Simulation summary

MnCoGe in P63/mmc was studied in AM05, where its average DOS within approximately ±0.4 eV of the Fermi level equals 0.808 states/eV per atom, its spin polarisation of the electronic states near the Fermi level equals -11.88 % and its maximum local spin moment equals 2.490 Bohr magnetons. Experiment gives it an ordered moment of 2.4 μB (hexagonal Ni2In-type, for Mn, NMR).
orthorhombic Ga$_4$HfSc in Pmmm, No. 47 (1 + 1 superlattice) was studied in DFT-PBEsol, where its average DOS within approximately ±0.4 eV of the Fermi level equals 0.314 states/eV per atom.